{"formula": "L12 LaPb3", "case": "-1% biaxial strain in the (001) plane", "experimental value": "unstrained LaPb3 (Pm-3m): volume 29.52 Å³/atom (diffraction)", "xc": "r2SCAN", "V/N [Å3/atom]": 30}
{"formula": "AlLa2O6Ru", "sg": "P4/mmm", "xc": "PET-OMat-S (machine-learned potential)", "lowest Γ-point phonon frequency excluding acoustic modes (imaginary reported as negative) [cm-1]": -72.62}